murdochite-type MnMg6O8 / GGA-PBEsol / magnetic moment 0.20 μB per atom
HgCN2 (space group R-3m) / B3PW91 / calculated band gap 2.08 eV
PdCs2TeO6 (space group P-3m1, No. 164) / PET-OMAD-S (machine-learned potential) / lowest optical phonon at the zone centre (negative if imaginary) 27.30 cm⁻¹
Ti2Ta5 (space group I4/mmm) / GGA-PBEsol / volume 17.3 Å³ per atom
Ga3In2P5 (space group Imm2, No. 44), (100) biaxial strain, ε = -0.8% / HSE06 hybrid DFT / calculated smallest direct gap 2.044 eV / hole mass (harmonic mean over directions) 0.222 m_e / energy relative to the unstrained cell 1.542 meV/atom / mean in-plane stress, positive in tension -1.390 GPa; vs lab value: Ga0.6In0.4P (alloy, F-43m): optical gap 1.85 eV (approximate, 3.5-4 nm film made by ion implantation on GaP(111), optical absorption)
Ga4PdSc5 (space group P4/mmm, No. 123) / GGA-PBEsol / elastic constant C33 112.4 GPa / elastic constant C44 67.56 GPa / Poisson's ratio (Hill average) 0.310 / longitudinal speed of sound in a polycrystal 5.054 km/s / transverse speed of sound in a polycrystal 2.651 km/s / elastic Debye temperature 336.7 K
GaCoInF6 (space group C2, No. 5) / rMS-RPBEl / calculated band gap 1.98 eV
YKCs2Br6 (space group Fm-3m, No. 225), +3.6% biaxial strain parallel to (001), zero out-of-plane strain / HSE06 hybrid DFT (remark: doubtful) / hole mass (harmonic mean over directions) 2.132 m_e
KH3NBr (space group P2_1, No. 4) / PBEsol+D3(BJ) (remark: doubtful: it includes the strain energy of another functional's geometry) / formation energy -0.90 eV per atom
CrTi5N6 (space group C2/m, No. 12) / vdW-DF2 (remark: not the ground state) / density of states within about 0.4 eV of the Fermi level 0.500 states/eV per atom / spin polarisation near the Fermi level 9.51 % / largest spin moment on one atom 1.967 μB
Hf4Te5S (space group C2/m, No. 12) / r2SCAN meta-GGA (remark: doubtful) / volume 26.0 Å³ per atom
Sn6CuPd (space group P-1, No. 2) / GGA-PBEsol / lowest optical phonon at the zone centre (negative if imaginary) 37.32 cm⁻¹
Ni9PtFe2 (space group Cmmm, No. 65) / GGA-PBEsol / magnetic moment 0.95 μB per atom
SrNiRuGe2 (space group I-4m2), -1.6% biaxial strain in the (100) plane / r2SCAN meta-GGA / density of states within about 0.2 eV of the Fermi level 0.334 states/eV per atom / energy relative to the unstrained cell 4.762 meV/atom / mean in-plane stress, positive in tension -2.445 GPa
In5AlAs4Sb2 (space group P3m1) / r2SCAN meta-GGA / formation energy -0.33 eV per atom
NbF4 (space group I4/mmm), +1% biaxial strain in the (001) plane / HSE06+D3(BJ) / volume 13.6 Å³ per atom
PtAgMo (space group Cmmm, No. 65) / r²SCAN+SOC / formation energy 0.11 eV per atom
CrBaS2 (space group P4/nmm, No. 129), spiral order, spins rotating in 90° steps / WC / magnetic moment 0.00 μB per atom
VS2H (space group R3m, No. 160), with the lattice vectors of NbS2H / DFT-LDA / shear modulus (Hill average) 25.97 GPa / Young's modulus (Hill average) 58.72 GPa / elastic constant C11 138.5 GPa / elastic constant C12 40.51 GPa / elastic constant C13 0.17 GPa
PbMg2ZnSe4 (space group Pm) / r²SCAN50 / calculated band gap 3.67 eV
GaIr4La2Si3 (space group P-4m2, No. 115) / GGA-PBEsol / density of states within about 0.2 eV of the Fermi level 0.604 states/eV per atom / shear modulus (Hill average) 59.97 GPa / Young's modulus (Hill average) 161.5 GPa / elastic constant C11 238.6 GPa / elastic constant C12 155.2 GPa / elastic constant C13 131.4 GPa
Tl2ScYSe4 (space group P-1, No. 2), P-1 ordering / HSE06 hybrid DFT (remark: doubtful: it includes the strain energy of another functional's geometry) / energy relative to the P2/m order -2.735 meV/atom
L10 CoPt (space group P4/mmm), +4.5% biaxial strain in the (001) plane, other dimensions held / GGA-PBEsol (remark: doubtful) / magnetocrystalline anisotropy (positive for an easy axis) 0.054 meV/atom / magnetocrystalline anisotropy per volume (positive for an easy axis) 0.608 MJ/m³; vs lab value: unstrained CoPt (P4/mmm): magnetic anisotropy constant 4.9 MJ/m³
Ba2GaNbO6 (space group Fm-3m) / r2SCAN meta-GGA (remark: doubtful) / electron effective mass 1.72 electron masses
LuCoGa5 (space group P4/mmm) / r2SCAN meta-GGA / density of states within about 0.2 eV of the Fermi level 0.262 states/eV per atom
Sn4S3Te (space group C2/c, No. 15) / PET-OMat-S (machine-learned potential) / formation energy -0.37 eV per atom
Sc3SiS2 (space group Immm, No. 71), (001) biaxial strain, ε = +0.5% / r2SCAN meta-GGA / density of states within about 0.2 eV of the Fermi level 0.294 states/eV per atom / energy relative to the unstrained cell 0.585 meV/atom / mean in-plane stress, positive in tension 0.982 GPa
Mo4W4Ta (space group I4/mmm, No. 139) / r2SCAN meta-GGA / elastic constant C33 513.1 GPa / elastic constant C44 122.2 GPa / Poisson's ratio (Hill average) 0.292 / longitudinal speed of sound in a polycrystal 5.603 km/s / transverse speed of sound in a polycrystal 3.036 km/s / elastic Debye temperature 400.5 K
Ni3Fe2Ge (space group P-3m1, No. 164) / r2SCAN meta-GGA (remark: doubtful: the cells may differ in a second way, such as a distortion that only some of them made, so their differences needn't come from the stated change) / reflectance at 589 nm 57.50 % / refractive index at 589 nm 2.884 / extinction coefficient at 589 nm 3.472 / refractive index at 193 nm 1.747 / extinction coefficient at 193 nm 2.000
TiMn2ZnO6 (space group R3, No. 146) / GGA-PBEsol (remark: doubtful) / electron effective mass 1.70 electron masses
FeN (space group I4/mmm, No. 139) / r2SCAN meta-GGA / transverse speed of sound in a polycrystal 3.436 km/s / elastic Debye temperature 552.7 K
CuGeF4 (space group C2/c, No. 15), at a pressure of 6 GPa / HSE06 hybrid DFT / calculated band gap 2.85 eV